Computed values

PET-OMat-S (machine-learned potential) run on Rb2CuInF6 in Fm-3m finished: average volume per atom = 16.7 Å³ per atom
PBE run on orthorhombic BaSrCoNiO₅ in Pmmm finished: average volume per atom = 13.1 Å³ per atom
SevenNet-l3i5 (machine-learned potential) run on A15 V₃Sb finished: average volume per atom = 15.0 Å³ per atom; vs measured: volume = 15.07 Å³/atom (diffraction)
PET-OMAD-S (machine-learned potential) run on Ge2BiIn3Se8 in C222 finished: average volume per atom = 24.9 Å³ per atom